{"compound": "BiAlSr2O6", "space_group": "Fm-3m", "system": "at 3 GPa", "method": "DFT (PBEsol)", "calculated smallest direct gap [eV]": 0.437}
{"compound": "GaAlO3", "space_group": "Pmn21", "system": "-0.5% biaxial strain in the (001) plane", "method": "HSE06@PBE", "calculated smallest direct gap [eV]": 4.344, "measured": "GaAlO3 (alloy, R-3c): band gap 6.45 eV (film, XPS energy-loss onset)"}
{"compound": "α-Sr3P2O8", "space_group": "R-3m", "system": "+1% uniaxial strain along [11-20]", "method": "DFT (PBEsol)", "calculated smallest direct gap [eV]": 5.738}
{"compound": "TiSiO4", "space_group": "P2", "method": "DFT (PBEsol)", "calculated smallest direct gap [eV]": 4.043}
{"compound": "SnGe2O6", "space_group": "C2", "method": "HSE06@PBE", "calculated smallest direct gap [eV]": 4.483}
{"compound": "Li3InAs2Mo2O14", "space_group": "P-1", "method": "DFT-LDA", "calculated smallest direct gap [eV]": 2.816}
{"compound": "TaGaC2", "space_group": "R3m", "system": "on the lattice of GaVC2", "method": "r2SCAN+rVV10", "calculated smallest direct gap [eV]": 1.689}
{"compound": "ZrPtS4", "space_group": "P2/m", "method": "DFT-LDA", "calculated smallest direct gap [eV]": 0.548}
{"compound": "HfSiC2", "space_group": "P3m1", "method": "hybrid DFT (HSE06)", "calculated smallest direct gap [eV]": 1.646}
{"compound": "ordered Sb2Se0.5Te2.5", "space_group": "P1", "method": "r2SCAN+D3(BJ)", "calculated smallest direct gap [eV]": 0.260}
{"compound": "rhombohedral TiBaO3", "system": "+1.5% biaxial strain in the (0001) plane", "method": "WC", "calculated smallest direct gap [eV]": 2.724, "measured": "unstrained TiBaO3 (tetragonal, P4mm): smallest direct gap 3.05 eV (single crystal, 298 K, from k^2 extrapolation, optical absorption edge)"}
{"compound": "Zn5CdMg2Te8", "space_group": "R3m", "method": "DFT (PBE)", "calculated smallest direct gap [eV]": 0.908}
{"compound": "CaMg2PBi", "space_group": "P3m1", "system": "+3.6% biaxial strain in the (11-20) plane, other dimensions held", "method": "DFT (PBEsol)", "calculated smallest direct gap [eV]": 0.257}
{"compound": "ordered W0.5Mo0.5O3", "space_group": "Pm", "system": "+2.4% uniaxial strain along [010]", "method": "GW (G0W0 from PBE)", "calculated smallest direct gap [eV]": 3.320}
{"compound": "Ti2LaKO6", "space_group": "P4/mmm", "method": "DFT-LDA", "calculated smallest direct gap [eV]": 2.002}
{"compound": "smithsonite (ZnCO3)", "system": "-1.5% biaxial strain in the (10-10) plane", "method": "HSE06@PBE", "calculated smallest direct gap [eV]": 6.677}
{"compound": "TiHfPb2O6", "space_group": "P4/mmm", "system": "at 15 GPa", "method": "PBE0", "calculated smallest direct gap [eV]": 3.476}
{"compound": "ordered WSe1.5Te0.5", "space_group": "P3m1", "method": "DFT-LDA", "calculated smallest direct gap [eV]": 1.192}
{"compound": "TiSi2O6", "space_group": "C2", "method": "RPBE", "calculated smallest direct gap [eV]": 4.131}
{"compound": "NaRbO", "space_group": "P4/nmm", "system": "at 1.5 GPa", "method": "HSE06@PBE", "calculated smallest direct gap [eV]": 2.604}
{"compound": "NbTl3Se4", "space_group": "I-43m", "method": "HSEsol", "calculated smallest direct gap [eV]": 2.828}
{"compound": "CdS", "space_group": "P63mc", "system": "on the lattice of CdSe", "method": "HSEsol", "calculated smallest direct gap [eV]": 1.642, "measured": "unstrained CdS (P63mc): band gap 2.42 eV (bulk)"}
{"compound": "VNb2TaO10", "space_group": "Pm", "system": "-1% uniaxial strain along [010]", "method": "DFT (PBEsol)", "calculated smallest direct gap [eV]": 1.741}
{"compound": "Si", "method": "LDA (VWN)", "calculated smallest direct gap [eV]": 2.528, "measured": "smallest direct gap 3.4 eV (298 K, at Γ)"}
{"compound": "GaIn3Te2Se2", "space_group": "Cm", "method": "PBE0", "calculated smallest direct gap [eV]": 1.393}
{"compound": "1T-SnSSe", "method": "GW (G0W0 from PBE)", "calculated smallest direct gap [eV]": 1.850}
{"compound": "Ge3Cl8", "space_group": "P21/c", "system": "+1.6% uniaxial strain along [010]", "method": "rSCAN", "calculated smallest direct gap [eV]": 1.823}
{"compound": "Zr3Si3N8", "space_group": "R-3m", "system": "on the lattice of Zr3Ge3N8", "method": "DFT (PBEsol)", "calculated smallest direct gap [eV]": 1.470}
{"compound": "Pb2RbI5", "space_group": "I4/mcm", "method": "r2SCAN+D3(BJ)", "calculated smallest direct gap [eV]": 2.276}
{"compound": "Ta2LiKO6", "space_group": "R3", "method": "PBE0@PBE", "calculated smallest direct gap [eV]": 5.148}
{"compound": "ordered Hf0.5Ti0.5O2", "space_group": "Pmmm", "system": "-0.75% uniaxial strain along [010]", "method": "DFT (r2SCAN)", "calculated smallest direct gap [eV]": 2.290}
{"compound": "FeSi-type RuGe", "system": "+1% biaxial strain in the (111) plane", "method": "DFT (PBE)", "remark": "doubtful: the gap is so narrow that the bands may be crossed or inverted", "calculated smallest direct gap [eV]": 0.203, "measured": "unstrained RuGe (B20 cubic, P213): band gap 0.15 eV (ceramic, electrical resistivity)"}